Simulation summary

Formula & Space group & Method & V/N [Å³ per atom] & measured \\
\hline
tetragonal Ba2AuIrO6 & I4/m, tetragonal & r2SCAN meta-GGA & 14.4 & - \\
monoclinic Sr4PbO5 & C2/m, monoclinic & r²SCAN+rVV10 & 17.1 & - \\
tetragonal Li2Mg2Mn3As4 & I-42m, tetragonal & r²SCAN+rVV10 & 20.0 & - \\
orthorhombic potassium tetrafluoroferrate(III) (KFeF4) & Cmcm, orthorhombic & r2SCAN meta-GGA & 15.2 & KFeF4 (Pmn21): volume 15.11 Å³/atom (diffraction) \\
Ta2Ni9Zn & I4/mmm & DFT (PBEsol) & 11.6 & - \\
monoclinic Li5Fe4MoO10 & C2/m, monoclinic & r²SCAN+U & 9.2 & - \\
rhombohedral NaInS2 & R-3m, rhombohedral & r²SCAN+rVV10 & 20.6 & volume 20.76 Å³/atom (diffraction) \\
trigonal BaGa2Ge2 & P-3m1, trigonal & r2SCAN meta-GGA & 24.9 & - \\
Rb3VCl5 & P21/m & r²SCAN+rVV10 & 27.6 & - \\
rhombohedral LiNiF3 & R-3, rhombohedral & r²SCAN+rVV10 & 10.0 & - \\
oP10-chromium tetraboride & - & DFT (PBE) & 7.3 & CrB4 (Immm): volume 7.45 Å³/atom (diffraction) \\
tetragonal TiFeCoSn & P4/nmm, tetragonal & r2SCAN meta-GGA & 14.1 & - \\